Computed values

compound, symmetry, case, functional, remark, result, experiment
trigonal LuYO3, "P3m1, no. 156", -, revPBE, -, "computed direct gap E_g,dir 4.273 eV", -
orthorhombic Na4TiP2O9, "Cmme, no. 67", -, r2SCAN, -, "computed direct gap E_g,dir 3.280 eV", -
SiAl2, P-3m1, -, SCAN, -, E_form 0.2 eV/atom, -
rhombohedral Hf2Zr3CN4, "R-3m, no. 166", -, PBEsol, -, E_form -1.8 eV/atom, -
Pd2Se3S, P21, "+1% uniaxial strain along [010], other dimensions held", rev-vdW-DF2, -, energy difference ΔE with respect to the unstrained lattice 1.093 meV per atom; tension-positive uniaxial stress 1.741 GPa, -
monoclinic K2Na6Mn5O10, "Cm, no. 8", -, PBE+U, -, atomic volume 16 Å3/atom, -
rhombohedral NaNbO3, "R3m, no. 160", (0001) in-plane biaxial strain of -1.5%, HSE06, -, "computed direct gap E_g,dir 4.763 eV", "unstrained NaNbO3 (Pbcm): smallest direct gap = 4.45 eV (295 K, spectroscopic ellipsometry)"
B2 CoAl, Pm-3m, at 5 GPa, LDA, without LO-TO splitting, highest phonon wavenumber at q = 0 (without LO–TO splitting) 361 cm⁻¹, -
monoclinic Ni4SiGe3, "Cm, no. 8", -, r²SCAN+rVV10, -, atomic volume 13 Å3/atom, -
Li4ScNbN4, P2/m, -1% uniaxial strain along [100], PBE, -, effective mass of electrons 0.59 mₑ, -
clinoenstatite (MgSiO3), P21/c, -0.8% biaxial strain in the (010) plane, mBJ, -, effective mass of electrons 0.50 mₑ, -
hexagonal SbNbS4, "P-6m2, no. 187", -, rVV10, without LO-TO splitting, highest phonon wavenumber at q = 0 (without LO–TO splitting) 356 cm⁻¹, -
rhombohedral Li2Ni3Ga, "R-3m, no. 166", (10-10) in-plane biaxial strain of +2%, PBE, -, average DOS within approximately ±0.2 eV of the Fermi level 0.622 states/eV per atom, -
NaTl-type LiZn, "Fd-3m, no. 227", -, PBEsol+D3(BJ), -, lowest zone-centre optic mode frequency (negative when imaginary) 167.3 cm⁻¹, -
Zn3S2Se, P63mc, -, HSEsol, -, "computed direct gap E_g,dir 2.652 eV", -
La2ScInO6, P21/c, +1.12% shear strain between [010] and [001], LAK, -, "computed direct gap E_g,dir 4.454 eV", -